DFT results

## LaTaO2Se2 [R-3m], on the lattice of LaTaO2S2
PBEsol results
remark: doubtful: the gap is so narrow that the bands may be crossed or inverted
calculated band gap Eg: 0.13 eV

## rutile GeO2 [P42/mnm], +1% biaxial strain in the (001) plane, other dimensions held
GW (G₀W₀@PBEsol) results
calculated band gap Eg: 3.39 eV
experimental value: unstrained GeO2 (rutile, P42/mnm): band gap 4.6 eV (single crystal, spectroscopic ellipsometry)

## cubic O3SrTi [Pm-3m], at a pressure of 20 GPa
optB88-vdW results
calculated band gap Eg: 2.02 eV
experimental value: O3SrTi (perovskite, Pm-3m) at ambient pressure: band gap 3.26 eV

## CoAuAg2 [Pmm2], spins alternating (100) planes
PBEsol results
calculated band gap Eg: 0.00 eV